Calculated properties

Crystal; Space group; Case; Functional; Remark; Result; measured
FeInBr6; P-1, #2; -; PBEsol+U; -; largest local magnetic moment (spin contribution) 3.977 μ_B; -
SnMnF6; P-1, #2; -; N12-SX; not the ground state; largest local magnetic moment (spin contribution) 4.611 μ_B; -
AlV3O6; R3; -; HISS; not the ground state; largest local magnetic moment (spin contribution) 1.681 μ_B; -
AlMnF5; Immm, #71; +0.8% biaxial strain in the (100) plane; DFT (LDA); -; largest local magnetic moment (spin contribution) 4.561 μ_B; unstrained AlMnF5 (phase not stated): ordered moment = 4.05 μB (for Mn, 1.2 K)
NaLiScMnSe4; P2/m; -; M06-SX; -; largest local magnetic moment (spin contribution) 4.352 μ_B; -
V3GaO8; Cm; -; mBEEF; -; largest local magnetic moment (spin contribution) 1.059 μ_B; -
CoK2F2Br2; C2/m, #12; +2% biaxial strain in the (001) plane; hybrid DFT (HSE06); -; "largest local magnetic moment (spin contribution) 2.635 μ_B; mean in-plane stress σ∥ (positive = tensile) 0.824 GPa"; -
VMoTe4; P-6m2, #187; -1.5% uniaxial strain along [1-100]; B3LYP; -; largest local magnetic moment (spin contribution) 1.317 μ_B; -
RuScSr2O6; Fm-3m, #225; on the lattice of Ba2ScRuO6; rSCAN; -; largest local magnetic moment (spin contribution) 2.071 μ_B; unstrained RuScSr2O6 (P21/c): ordered moment = 1.97 μB (for Ru, 3 K, neutron powder diffraction)
FeRbSe2; C2/c, #15; -; r2SCAN+rVV10; -; largest local magnetic moment (spin contribution) 3.485 μ_B; ordered moment = 2.66 μB (powder, for Fe, neutron diffraction)
C2CuN2S2; P21/c, #14; -; PBEsol+D3(BJ)+U; -; largest local magnetic moment (spin contribution) 0.468 μ_B; C2CuN2S2 (triclinic chain structure, P-1): ordered moment = 0.3 μB (for Cu, 1.4 K, powder neutron diffraction)
monoclinic wolframite-type CuWO4; P2/c; +3% biaxial strain in the (010) plane, other dimensions held; hybrid DFT (HSE06); not the ground state; largest local magnetic moment (spin contribution) 0.792 μ_B; unstrained CuWO4 (P-1): ordered moment = 0.67 μB (for Cu)
AlScMnS2Se2; P1, #1; -; DFT (LDA); -; largest local magnetic moment (spin contribution) 4.466 μ_B; -
InIrMn2; F-43m, #216; -; DFT (PBEsol); not the ground state; largest local magnetic moment (spin contribution) 3.584 μ_B; -
FeTiO3; Amm2, #38; -; HSEsol; -; largest local magnetic moment (spin contribution) 3.494 μ_B; FeTiO3 (R-3): ordered moment = 4 μB (for Fe, approximate, neutron diffraction)
NiWO4; P2/c; -2% biaxial strain in the (001) plane; TASK; not the ground state; largest local magnetic moment (spin contribution) 1.695 μ_B; unstrained NiWO4 (P2/c): ordered moment = 2.25 μB (single crystal, for Ni, single-crystal neutron diffraction)
MnCaF6; R-3, #148; +1% biaxial strain in the (0001) plane; DFT (PBEsol); -; "largest local magnetic moment (spin contribution) 2.477 μ_B; elastic strain energy 0.095 meV atom⁻¹; mean in-plane stress σ∥ (positive = tensile) 0.119 GPa"; -
HfVPtS6; P3m1; -; DFT (PBEsol); -; largest local magnetic moment (spin contribution) 1.433 μ_B; -
V3Ba2O9; P21, #4; +0.5% biaxial strain in the (001) plane; r2SCAN+rVV10; -; "largest local magnetic moment (spin contribution) 0.767 μ_B; elastic strain energy 0.285 meV atom⁻¹; mean in-plane stress σ∥ (positive = tensile) 0.653 GPa"; -
Ge2MnSe4; R-3m, #166; -; HSE12s; -; largest local magnetic moment (spin contribution) 4.381 μ_B; -
BaNi2Ti2O7; I4/mmm; -; hybrid DFT (HSE06); not the ground state; largest local magnetic moment (spin contribution) 1.733 μ_B; -
VNb; Fd-3m; on the lattice of TaNb; DFT (r2SCAN); doubtful; largest local magnetic moment (spin contribution) 1.661 μ_B; -
SnMnSr2O6; I4/m, #87; on the lattice of Sr2TiSnO6; SOGGA; -; largest local magnetic moment (spin contribution) 2.710 μ_B; -
FeAg2SiS4; Fmm2, #42; -; Hartree-Fock; -; largest local magnetic moment (spin contribution) 3.776 μ_B; -